| Formula | Space group | System | Method | Remark | Result | measured |
|---|---|---|---|---|---|---|
| CGeSi4 | Cm | (010) facet, 7.1 Å thick film | PET-MAD-S 1.6 (machine-learned potential) | - | surface energy 1.41 J/m^2 | - |
| CoNi5Cu2 | Pm | - | DFT-PBEsol | - | near-Fermi-level density of states (DOS, window half-width ≈ 0.4 eV) 1.175 states/eV per atom; spin polarization around the Fermi energy -62.41 %; maximum spin magnetic moment on a single atom 1.742 μ_B; formation energy referenced to the R-3m phases of Ni3Cu and Co3Cu 3.330 meV/atom | - |
| Al2GaP3 | Imm2 | neutral hydrogen at an interstitial site, relative to the pure elements, supercell of 30 atoms | PET-OMAD-S (machine-learned potential) | - | defect formation energy 0.90 eV | - |
| CdMgO3Zn | P3m1 | - | DFT-r2SCAN | - | unit-cell edge length a 3.345 Å; unit-cell parameter c 16.37 Å | - |
| aluminum nitride | - | (10-10) facet, 8.1 Å thick film | PBE+D3 | doubtful: it includes the strain energy of another functional's geometry | surface energy 2.45 J/m^2 | - |
| ordered W0.5Mo0.5P1.5As0.5 | Cm | neutral phosphorus vacancy defect (next to 1 P), relative to the pure elements, supercell of 36 atoms | DFT-r2SCAN | doubtful: it includes the strain energy of another functional's geometry | defect formation energy 3.14 eV | - |
| Al3As4Ga3P2 | P3m1 | magnesium incorporated on the aluminum sublattice (next to 3 As and 1 P), 16.7% Mg doping | PBE+D3(BJ) | - | calculated largest energy gap near the Fermi level 0.308 eV; calculated energy gap between occupied and unoccupied states 0.000 eV | - |
| Al2As5B3 | C2 | (100) facet, 12.4 Å thick film | DFT-r2SCAN | - | E_vac − E_VBM 4.78 eV | - |
| cadmium germanium nitride | P3m1 | carbon incorporated on the nitrogen sublattice (next to 1 Ge), 12.5% C doping | DFT-PBE | - | near-Fermi-level density of states (DOS, window half-width ≈ 0.4 eV) 0.197 states/eV per atom | - |
| chalcopyrite zinc germanium arsenide | - | (110) facet, 10.2 Å thick film | optB86b-vdW | - | electron affinity (EA) 4.68 eV | ZnGeAs2 (chalcopyrite, I-42d): electron affinity = 4.2 eV |
| ordered In0.5Ga0.5N | Cm | silicon incorporated on the gallium sublattice (site 2 of 3), 1/9 substitution | DFT-r2SCAN | - | substitutional energy -0.43 eV | - |
| FeNi6Pt | Fm-3m | - | DFT-PBE | - | near-Fermi-level density of states (DOS, window half-width ≈ 0.4 eV) 1.136 states/eV per atom; spin polarization around the Fermi energy -56.77 %; maximum spin magnetic moment on a single atom 2.938 μ_B | - |
| ordered Cd0.5Hg0.5Te | R3m | - | DFT-PBEsol | doubtful: it includes the strain energy of another functional's geometry | enthalpy of formation -0.23 eV per atom | - |
| AlGa5S3Se3 | - | atomically thin sheet | DFT-r2SCAN | doubtful | electron affinity (EA) 3.84 eV | - |
| ordered Si2.5Ge0.5N4 | Pm | - | PET-OMat-S+D3(BJ) (machine-learned potential) | - | mean atomic volume 10.8 Å3/atom | - |
| InY2 | P63/mmc | (11-20) facet, 5.3 Å thick film | vdW-DF-C09 | - | near-Fermi-level density of states (DOS, window half-width ≈ 0.2 eV) 1.498 states/eV per atom | - |
| zinc metasilicate | Imm2 | nitrogen incorporated on the oxygen sublattice (site 3 of 4), 1/30 substitution | BLYP | - | net magnetic moment of the simulation cell (spin only) 1 μ_B; maximum spin magnetic moment on a single atom 0.666 μ_B | - |
| S5Ta3Te | Cm | atomically thin sheet, 1-layer slab | PBE+D3(BJ) | doubtful | work function φ 5.25 eV | - |
| cobalt distannide | I4/mcm | aluminum incorporated on the tin sublattice, 1/16 substitution | DFT-PBEsol | - | unit-cell edge length a 6.253 Å; unit-cell parameter c 5.362 Å; average distance from the dopant site to its 15 nearest neighbors 3.074 Å; volume change per atom -1.486 % | - |
| CuScTe2 | P3m1 | - | DFT-PBE | - | C33 83.82 GPa; C44 22.19 GPa; Poisson's ratio ν_H in the Hill approximation 0.315; longitudinal wave speed c_L in a polycrystal 3.872 km/s; transverse wave speed c_T in a polycrystalline solid 2.011 km/s; Debye temperature from elastic constants 225.1 K | - |
| fergusonite lanthanum niobate | - | (010) facet, 17.1 Å thick film | HSE06@PBE | - | calculated VBM–CBM gap 5.55 eV | bulk LaNbO4 (monoclinic fergusonite, C2/c): band gap = 4.35 eV (powder, UV-vis diffuse reflectance) |
| pyrite-type ruthenium diselenide | - | (001) facet, 11.9 Å thick film | DFT (LDA) | - | E_vac − E_VBM 5.23 eV | - |
| Hg2Li4NiSn | R3m | cobalt incorporated on the nickel sublattice, 1/4 substitution | WC | - | near-Fermi-level density of states (DOS, window half-width ≈ 0.4 eV) 0.394 states/eV per atom; spin polarization around the Fermi energy -10.46 %; net magnetic moment of the simulation cell (spin only) 1.022 μ_B; maximum spin magnetic moment on a single atom 1.007 μ_B | - |
| GeSiW | Ibam | (100) facet, 12.0 Å thick film | DFT-r2SCAN | - | near-Fermi-level density of states (DOS, window half-width ≈ 0.2 eV) 0.563 states/eV per atom | - |
| ordered Sr0.5Ca0.5H2 | Pmc21 | (010) facet, 20.8 Å thick film | HSE06+D3(BJ) | - | E_vac − E_VBM 4.50 eV | - |
| paracostibite cobalt antimony sulfide | - | (001) facet, 11.5 Å thick film | DFT-PBEsol | - | mean distance to the closest neighbouring atom 2.246 Å; z_max − z_min of the slab's atomic positions 9.729 Å; minimum atomic pair distance r_min 2.047 Å | - |
| ordered W0.5Mo0.5Se2 | P-6m2 | indium incorporated on the tungsten sublattice, 1/4 substitution | DFT-PBE | doubtful: it includes the strain energy of another functional's geometry | substitutional energy 4.16 eV | - |
| ordered In0.5Ga0.5Se0.5Te0.5 | - | atomically thin sheet | DFT-PBE | doubtful | electron affinity (EA) 4.55 eV | - |
| AlIn5Sb6 | Cm | - | SevenNet-0+D3(BJ) (machine-learned potential) | - | modulus of rigidity (Hill average) 11.63 GPa; Hill-averaged Young's modulus 32.03 GPa; Poisson's ratio ν_H in the Hill approximation 0.377; Vickers hardness predicted by an empirical model 1.756 GPa | - |
| ordered AlW0.5Mo1.5 | P2/m | - | DFT-PBEsol | - | near-Fermi-level density of states (DOS, window half-width ≈ 0.4 eV) 0.647 states/eV per atom | - |
| Al2O3 | R3m | (11-20) surface, 10.6 Å film | HSE06@PBE | - | calculated VBM–CBM gap 5.01 eV | bulk Al2O3 (phase not stated): band gap = 8.7 eV (approximate value) |
| ordered AlP0.25As0.75 | Amm2 | neutral aluminum vacancy defect (next to 4 As), 64-atom simulation cell | DFT-HSE06 | - | calculated largest energy gap near the Fermi level 0.997 eV; calculated energy gap between occupied and unoccupied states 0.605 eV; maximum spin magnetic moment on a single atom 0.268 μ_B | - |